Computed values

DFT (PBE) predicts that RbKCl₂ (P4/mmm) (uniaxially strained by -2.4% along [001], zero transverse strain) has a theoretical band gap of 4.78 eV. HSEsol gives a sheet of ZrS2 a theoretical band gap of 1.96 eV. When unstrained La3AgGeS7 (hexagonal, P63) is measured, the band gap is 2.5 eV. r2SCAN meta-GGA predicts that La3AgGeS7 (P63) (+2% biaxial strain in the (0001) plane, other dimensions held) has a theoretical band gap of 2.31 eV. When MgGeN2 (Pna21) is measured, the band gap is 4.28 eV (film, optical transmittance). HSE06 hybrid DFT gives MgGeN₂ (P2₁/c) (ε_biax = +2% in the (010) plane, all other strains zero) a theoretical band gap of 3.46 eV. WC predicts that CoNiGeSi (Pmmm) (P = 12 GPa) has a theoretical band gap of 0.00 eV. PBE0 gives PbZnO2 (P4/nmm) (+1% biaxial strain in the (001) plane) a theoretical band gap of 2.44 eV. GW (G0W0@PBE) gives cubic SrZrO₃ a theoretical band gap of 4.93 eV. When ZnTe (cubic, F-43m) is measured, the band gap is 2.26 eV (300 K). DFT (PBEsol) predicts that ZnTe (P6₄22) has a theoretical band gap of 0.45 eV. r2SCAN meta-GGA gives Pb₂ZrSnO₆ (Amm2) a theoretical band gap of 2.78 eV. B3LYP gives Ge2STe (Pm) a theoretical band gap of 1.16 eV. DFT (PBEsol) gives Ta3CN2 (Pmm2) (-2.4% uniaxial strain along [100], other dimensions held) a theoretical band gap of 0.00 eV. HSE06@PBE predicts that SrClI (F4̄3m) has a theoretical band gap of 5.34 eV. mBJ predicts that NaCrSe₂ (R3̄m) (under biaxial strain of +3% in the (0001) plane) has a theoretical band gap of 1.88 eV. GFN1-xTB (tight binding) predicts that PbSiGe6 (Amm2) (-1.6% uniaxial strain along [010]) has a theoretical band gap of 0.00 eV. DFT (PBE) gives TiSi₃O₈ (C2/m) (constrained to the TiGe₃O₈ lattice) a theoretical band gap of 1.52 eV. HSE06@PBE gives Cd3ZnS2Se2 (Pm) (+1.5% uniaxial strain along [010]) a theoretical band gap of 1.45 eV. HSEsol gives GeIn₃SbSe₇ (P3m1) a theoretical band gap of 0.25 eV. DFT (PBEsol) gives Rb₂VPAs (Immm) (P = 4.5 GPa) a theoretical band gap of 0.00 eV. HSE06 hybrid DFT predicts that TlGaSb₂ (P4̄m2) has a theoretical band gap of 0.00 eV. In the lab, CoFe (phase not stated) at ambient pressure shows a band gap of 0 eV (metallic, no gap). rSCAN predicts that B2 CoFe (P = 3 GPa) has a theoretical band gap of 0.00 eV. GW (G0W0@PBE) gives WMoSe2Te2 (P3m1) a theoretical band gap of 0.95 eV. DFT-LDA predicts that Ag₃In (P3̄m1) (under biaxial strain of -1.2% in the (0001) plane) has a theoretical band gap of 0.00 eV. DFT (PBEsol) predicts that BeZnSe₂ (P3m1) has a theoretical band gap of 2.00 eV. DFT-LDA gives TaW₂MoS₈ (P3m1) (uniaxially strained by +1.5% along [11̄00]) a theoretical band gap of 0.00 eV. HSE06 hybrid DFT gives BaGeCO (P3m1) a theoretical band gap of 1.43 eV. SCAN predicts that Ta2WMoP4 (Pmm2) (-1% uniaxial strain along [100]) has a theoretical band gap of 0.00 eV. DFT-LDA predicts that Ga₂AlNSb₂ (I4̄m2) (under biaxial strain of +2% in the (110) plane) has a theoretical band gap of 0.00 eV. Experimentally, unstrained Ni3Sn4 (C2/m) has a band gap of 0 eV (metallic, no gap). revPBE gives Ni₃Sn₄ (C2/m) (under biaxial strain of +1.6% in the (010) plane) a theoretical band gap of 0.00 eV. DFT (PBEsol) gives BaNbS3 (P63/mmc) a theoretical band gap of 0.00 eV. DFT (PBE) predicts that Hf₂Zr₂WC₅ (R3̄m) (under biaxial strain of -0.5% in the (0001) plane) has a theoretical band gap of 0.00 eV. Measurements on RuSb2 (Pnnm) find a band gap of 0.29 eV (marcasite, single crystal, electrical resistivity). AM05 gives marcasite-type RuSb₂ a theoretical band gap of 0.00 eV. GW (G0W0@LDA) gives WMoS₃Te (P3m1) a theoretical band gap of 0.74 eV.